{"compound": "InTh3N5", "space_group": "P4/ncc", "method": "r2SCANh", "calculated band gap [eV]": 3.21}
{"compound": "LuCu6Ta7O22", "space_group": "C2", "method": "r²SCAN", "calculated band gap [eV]": 1.67}
{"compound": "Li2Ti3Fe2Co2Ge3", "space_group": "Imm2", "method": "r2SCAN+rVV10", "calculated band gap [eV]": 0.41}
{"compound": "Ba4Ca2YAgHf8O24", "space_group": "Pm", "method": "HSE06", "calculated band gap [eV]": 5.46}
{"compound": "MoNOF7", "space_group": "Cm", "method": "HSE06", "calculated band gap [eV]": 3.24}
{"compound": "PbZrO3", "space_group": "P4/nmm", "method": "HSE06", "calculated band gap [eV]": 3.67}
{"compound": "Mg2Cd8Sb3As17", "space_group": "C2", "method": "HSE06", "calculated band gap [eV]": 1.07}
{"compound": "Na3In2Hf4N8F", "space_group": "P-3m1", "method": "HSE06", "calculated band gap [eV]": 3.68}
{"compound": "NaBiS2", "space_group": "R-3m", "method": "G0W0 with spin-orbit coupling", "calculated band gap [eV]": 1.72, "expt.": "NaBiS2 (alloy, Fm-3m): band gap = 1.4 eV (nanostructure, optical absorption)"}
{"compound": "ZrRhBi", "space_group": "P63mc", "method": "r²SCAN", "calculated band gap [eV]": 0.64}
{"compound": "CsLiCu2Se3", "space_group": "P42/mmc", "method": "r²SCAN", "calculated band gap [eV]": 0.00}
{"compound": "La3Ga5HfO14", "space_group": "P321", "method": "HSE06", "calculated band gap [eV]": 5.58}
{"compound": "CdZnSe2", "space_group": "I-42d", "method": "HSE06", "calculated band gap [eV]": 1.90, "expt.": "CdZnSe2 (alloy, F-43m): band gap = 2.1 eV (experimental value quoted from Adachi's 2009 compilation)"}
{"compound": "MgIn3GeP5", "space_group": "C2221", "method": "HSE06", "calculated band gap [eV]": 1.80}
{"compound": "InGeSiP", "space_group": "Pmm2", "method": "DD-RSH-CAM with spin-orbit coupling", "calculated band gap [eV]": 1.14}
{"compound": "ZrSnTe3", "space_group": "P21/m", "method": "HSE06", "calculated band gap [eV]": 0.00}